rhombohedral Ir6TeS3 (space group R3, #146); r2SCAN; atomic volume 17.0 A^3/atom
trigonal NiPt7Sn8 (space group P-3m1, #164); r2SCAN; atomic volume 19.9 A^3/atom
tetragonal Y3PdCu2 (space group P4/mmm, #123); PET-OMat-S (machine-learned potential); atomic volume 21.2 A^3/atom
stannite Cu2ZnSnS4; HSEsol; atomic volume 19.4 A^3/atom; vs lab value: Cu2ZnSnS4 (I-4): volume = 20.02 Å³/atom (293 K, diffraction)
monoclinic Ce6Ge3Br4Cl2 (space group C2/m, #12); r²SCAN+D3(BJ); atomic volume 30.4 A^3/atom
tetragonal Sc8Fe2InGa5 (space group I4/mmm, #139); r²SCAN+rVV10; atomic volume 17.9 A^3/atom
cubic LiLuNiGe (space group F-43m, #216); r2SCAN; atomic volume 14.7 A^3/atom
trigonal Mn2CoFe3 (space group P-3m1, #164); MEAM (force field); atomic volume 11.8 A^3/atom
BaSr5N3H3 (space group P31m); PET-OMAD-S (machine-learned potential); atomic volume 19.6 A^3/atom
tetragonal La5Tl3 (space group I4/mcm, #140); r2SCAN; atomic volume 33.2 A^3/atom
Ta2Pd18InGa3 (space group I4/mmm); MACE-MPA-0 (machine-learned potential); atomic volume 15.6 A^3/atom
orthorhombic LaTe2S (space group Cmcm, #63); r²SCAN+D3(BJ); atomic volume 28.6 A^3/atom
monoclinic CoRhAs2S2 (space group P2_1, #4); HSE06; atomic volume 15.1 A^3/atom
orthorhombic Fr2NiHF3 (space group Fmm2, #42); PET-MAD-S 1.6 (machine-learned potential); atomic volume 24.9 A^3/atom
monoclinic K2LaBiSe4 (space group P2/m, #10); r2SCAN; atomic volume 31.5 A^3/atom
lizardite (Mg3H4Si2O9) (space group P31m, #157); SevenNet-l3i5+D3(BJ) (machine-learned potential); atomic volume 9.9 A^3/atom; vs lab value: volume = 9.95 Å³/atom (diffraction)
Pb4Sn4S2Te3Se3 (space group P2/m); r2SCAN; atomic volume 29.6 A^3/atom
triclinic CaTiPbO5 (space group P-1, #2); MACE-MPA-0+D3(BJ) (machine-learned potential); atomic volume 12.9 A^3/atom
monoclinic MgCdTeSe (space group Cc, #9); PBEsol; atomic volume 30.2 A^3/atom
trigonal Ta2CrS6 (space group P-31m, #162); r²SCAN+D3(BJ); atomic volume 19.3 A^3/atom
orthorhombic La2PbO5 (space group Pbam, #55); PBEsol; atomic volume 13.9 A^3/atom
tetragonal HfVO4 (space group I4_1md, #109); PBEsol; atomic volume 11.1 A^3/atom
Ti3PdPt2Ge2Si (space group Amm2); r2SCAN; atomic volume 15.3 A^3/atom
Mg3BeGe4P8 (space group C2); LDA; atomic volume 20.4 A^3/atom
orthorhombic Co4W2Si3Ge (space group Amm2, #38); LDA; atomic volume 12.2 A^3/atom
γ-BeCu; r2SCAN; atomic volume 9.5 A^3/atom; vs lab value: volume = 9.82 Å³/atom (diffraction)
monoclinic KRbSn2S2O (space group C2/m, #12); HSE06; atomic volume 31.5 A^3/atom
tetragonal Sc4AsP2Se (space group P4/mmm, #123); MS1; atomic volume 19.9 A^3/atom
tetragonal AgZn2TlS4 (space group I-42m, #121); MACE-MPA-0 (machine-learned potential); atomic volume 23.0 A^3/atom
triclinic NbSe2IBr (space group P-1, #2); MACE-MPA-0+D3(BJ) (machine-learned potential); atomic volume 26.5 A^3/atom
Fr2ScAgCl6 (space group Fm-3m); PET-MAD-S 1.6 (machine-learned potential); atomic volume 29.0 A^3/atom
Ba4SrAu5 (space group P4/mmm); PBEsol; atomic volume 29.3 A^3/atom